Calculated properties

cubic La<sub>3</sub>CAs (space group Pm-3m) by LDA -> mean atomic volume 25.4 Å³ per atom
tetragonal La<sub>2</sub>Mn<sub>2</sub>O<sub>3</sub>S<sub>2</sub> (space group I4/mmm) by HSE06 (remark: not the ground state) -> mean atomic volume 17.1 Å³ per atom
In2CuAg (space group Pm) by PBEsol (remark: without LO-TO splitting) -> highest Γ-point phonon frequency 161 cm⁻¹
tetragonal Ag<sub>2</sub>HgSnS<sub>4</sub> (space group I-42m), +1% [001] uniaxial strain, lateral dimensions fixed by r2SCAN+SOC -> total energy per atom referenced to zero strain 0.547 meV atom⁻¹, uniaxial tensile stress (negative in compression) 0.707 GPa
trigonal Ti<sub>3</sub>SSe<sub>5</sub> (space group P3m1), under 2 GPa pressure by HSE06+D3(BJ) -> calculated bandgap energy 0.00 eV
hexagonal SrZrO<sub>3</sub> (space group P6<sub>3</sub>/mmc) by r2SCAN -> mean atomic volume 14.8 Å³ per atom [measured: SrZrO3 (Pnma): volume = 13.79 Å³/atom (diffraction)]
orthorhombic La<sub>2</sub>Ni<sub>4</sub>AsPN<sub>2</sub> (space group Amm2) by PBEsol -> bulk modulus K 163 GPa
trigonal CaWF<sub>6</sub> (space group P312) by PBEsol -> electronic DOS in a window of about ±0.2 eV centered on the Fermi energy 1.959 states/eV per atom, G<sub>VRH</sub> 13.66 GPa, VRH Young's modulus 35.82 GPa, C<sub>11</sub> 36.07 GPa, C<sub>12</sub> 22.34 GPa, C<sub>13</sub> 30.01 GPa
Pd2Ga3 (space group P-3m1) by PBEsol -> bulk modulus K 122 GPa
rhombohedral V<sub>2</sub>GaC (space group R3m) by WC -> electronic DOS in a window of about ±0.2 eV centered on the Fermi energy 0.534 states/eV per atom, avg. Fermi velocity v<sub>F</sub> 3.198 10⁵ m/s
rhombohedral ordered GaP<sub>0.6</sub>As<sub>0.2</sub>Sb<sub>0.2</sub> (space group R3m) by GFN1-xTB (tight binding) -> bulk modulus K 63 GPa
orthorhombic Ag<sub>2</sub>O (space group Cmcm) by HSE06 -> calculated bandgap energy 0.84 eV [measured: Ag2O (Pn-3m): optical gap = 1.34 eV (roughly, from a Tauc plot that assumes an indirect gap, at an unstated temperature, by diffuse reflectance, on a powder)]
cubic ScAgCuSi (space group F-43m) by LDA -> formation energy per atom -0.26 eV/atom
trigonal ordered Cd<sub>0.125</sub>Zn<sub>0.875</sub>S<sub>0.5</sub>Se<sub>0.5</sub> (space group P3m1) by MN12-SX -> calculated lowest direct bandgap 1.769 eV
tetragonal LuPtGe<sub>3</sub> (space group I4mm) by r2SCAN -> electronic DOS in a window of about ±0.2 eV centered on the Fermi energy 0.272 states/eV per atom, direction-averaged ω<sub>p</sub> 4.947 eV, unscreened plasma energy in the basal plane 5.667 eV, bare c-axis plasma frequency ω<sub>p</sub>,c 3.034 eV, directionally averaged resistivity–mean free path product 18.00 10⁻¹⁶ Ω m², resistivity–mean free path product in the basal plane 14.23 10⁻¹⁶ Ω m²
orthorhombic AgSn<sub>2</sub>Te<sub>3</sub> (space group Immm), +3% [010] uniaxial strain, lateral dimensions fixed by r2SCAN -> electronic DOS in a window of about ±0.2 eV centered on the Fermi energy 0.389 states/eV per atom, total energy per atom referenced to zero strain 7.701 meV atom⁻¹, uniaxial tensile stress (negative in compression) 2.582 GPa
CuRh2MgB (space group P4/mmm), using the MgRh2PtB cell parameters by r2SCAN (remark: doubtful: two programs disagree under PBEsol) -> ρ<sub>0</sub> × λ (∥ c) 42.20 10⁻¹⁶ Ω m²
tetragonal SrRhAl<sub>4</sub>Si<sub>2</sub> (space group P4/mmm) by HSE12s -> calculated bandgap energy 0.00 eV
orthorhombic AuCu<sub>2</sub>Sn (space group Amm2) by r2SCAN -> mean atomic volume 16.0 Å³ per atom
tetragonal CaPbTi<sub>2</sub>O<sub>6</sub> (space group P4mm) by PBEsol -> calculated bandgap energy 1.96 eV
orthorhombic Mo<sub>4</sub>RhPt<sub>3</sub> (space group Amm2) by PBEsol -> electron-phonon resistivity at 300 K 14.5 μΩ cm
trigonal NbRuC (space group P3m1) by PBEsol (remark: doubtful) -> basal-plane resistivity due to electron-phonon scattering at 300 K 71.28 μΩ cm, phonon contribution to the c-axis resistivity at 300 K 45.52 μΩ cm, electron-phonon coupling strength λ 1.418, electron mean free path (EMFP) at 300 K 1.418 nm
tetragonal Sc<sub>4</sub>RhPd<sub>3</sub> (space group P4/mmm) by r2SCAN -> electron-phonon resistivity at 300 K 11.8 μΩ cm
tetragonal HgHfPd (space group P4/nmm) by SevenNet-l3i5 (machine-learned potential) (remark: without LO-TO splitting) -> highest Γ-point phonon frequency 157 cm⁻¹
monoclinic Cu<sub>2</sub>CdSnSTe<sub>3</sub> (space group Cm), under 1.5 GPa pressure by HISS+SOC -> calculated lowest direct bandgap 1.111 eV
TiSnS3Se (space group C2/m) by PET-OMAD-S (machine-learned potential) (remark: without LO-TO splitting) -> highest Γ-point phonon frequency 340 cm⁻¹
tetragonal MgIn<sub>2</sub>Te<sub>4</sub> (space group P-42m) by HSE06 (remark: without LO-TO splitting) -> highest Γ-point phonon frequency 258 cm⁻¹
RbSiH3 (space group P21/m) by N12 -> bulk modulus K 10 GPa
hexagonal ordered Zr<sub>0.5</sub>Ti<sub>0.5</sub>N (space group P-6m2) by OFR2 -> mean atomic volume 10.7 Å³ per atom
cubic CsInH<sub>4</sub> (space group F-43m) by PBEsol (remark: without LO-TO splitting) -> highest Γ-point phonon frequency 1624 cm⁻¹
orthorhombic ordered Ga<sub>0.6</sub>In<sub>0.4</sub>As<sub>0.8</sub>Sb<sub>0.2</sub> (space group Imm2) by HSE06 -> formation energy per atom -0.35 eV/atom
trigonal Ba<sub>3</sub>Mg<sub>2</sub>Cu<sub>2</sub>As<sub>4</sub> (space group P-3m1) by PET-OMat-S+D3(BJ) (machine-learned potential) -> mean atomic volume 25.4 Å³ per atom